First-principles data

GGA-PBEsol predicts that ordered CaAl₀.₅Ga₀.₅TaO₅ in C2 has a volume of 12.7 Å3/atom.
TM predicts that NaAlHfO4 in I-4 has a volume of 15.9 Å3/atom.
HSE06+D3(BJ) predicts that Zr3S3Se2Te in P3m1 (-2.4% biaxial strain in the (0001) plane) has a volume of 22.4 Å3/atom.
GFN1-xTB (tight binding) gives PbSi₄C₅ in P3m1 a volume of 12.3 Å3/atom.
r²SCAN predicts that Zn₂CuPd in P4/mmm has a volume of 13.2 Å3/atom.
PET-OMAD-S (machine-learned potential) gives Ta₂NbC₃ in C2/m a volume of 11.0 Å3/atom.
r²SCAN gives Pb2CdSnTe4 in P4mm a volume of 32.6 Å3/atom.
HSE06 predicts that YSi₂ in C2/m has a volume of 21.7 Å3/atom. Measurements on YSi2 (P6/mmm) find a volume of 17.53 Å³/atom (diffraction).
PET-OMat-S (machine-learned potential) gives Al₃PAs₂ in Imm2 (P = 4 GPa) a volume of 21.5 Å3/atom.
GGA-PBEsol predicts that SrPbCdO2Br2 in Cm has a volume of 22.5 Å3/atom.
AM05 predicts that ordered Si₀.₅Ge₀.₁₂₅Sn₀.₃₇₅ in P2 (ε_[001] = -1.2%, uniaxial) has a volume of 25.4 Å3/atom.
PET-MAD-S 1.6 (machine-learned potential) gives W₂NbSi₆ in C222 a volume of 13.6 Å3/atom.
SOGGA11 gives RuPtNiAl3 in P4mm a volume of 13.5 Å3/atom.
rVV10 predicts that ordered Sn₀.₅Ge₀.₅Se₀.₇₅Te₀.₂₅ in Pm has a volume of 28.5 Å3/atom.
SG4 gives InPtAu₂ in I4/mmm a volume of 17.1 Å3/atom.
r²SCAN+SOC gives AlMoB MAB phase in Cmcm a volume of 11.6 Å3/atom. When it is measured, the volume is 11.61 Å³/atom (diffraction).
MS-PBEl predicts that TiZrHfN₃ in P3̄m1 has a volume of 11.1 Å3/atom.
PET-MAD-S 1.6 (machine-learned potential) gives KNaCdSiS2Se2 in P1 a volume of 24.9 Å3/atom.
rVV10 gives ZnCdAl2Cl8 in P1 a volume of 26.1 Å3/atom.
MS2 gives L12 Ir₃Sc a volume of 14.8 Å3/atom.
HSEsol gives ordered Sr₀.₅Ca₀.₅Mn₂Ge₂ in Cmmm a volume of 20.2 Å3/atom.
GGA-PBEsol predicts that Al₄InP₄N in R3m has a volume of 19.2 Å3/atom.
HSEsol gives K2CdSiSe4 in I-42m a volume of 31.3 Å3/atom.
mBEEF gives BaSe₂S in P4̄2₁m (ε_[100] = -2%, uniaxial) a volume of 29.4 Å3/atom.
OFR2 gives ordered Cs₀.₇₅K₀.₂₅H in Cmmm a volume of 28.5 Å3/atom.
LDA predicts that RhCoSi₄ in I422 has a volume of 12.8 Å3/atom.
GAM gives Al₃PtWTi in Amm2 a volume of 15.0 Å3/atom.
LDA gives W₅Mo₂ in R3̄m a volume of 15.3 Å3/atom.
HSE06 gives Ca₃SiO in Imma a volume of 20.8 Å3/atom. In the lab, Ca3SiO (Pnma) shows a volume of 20.98 Å³/atom (diffraction).
MS-PBEl predicts that GaNa₂LuS₄ in I4̄ has a volume of 26.9 Å3/atom.
GGA-PBEsol predicts that GaAsSe3Te in P1 has a volume of 30.6 Å3/atom.
HSE06 predicts that Zn₆AuPdIr₄ in I4/mmm has a volume of 14.0 Å3/atom.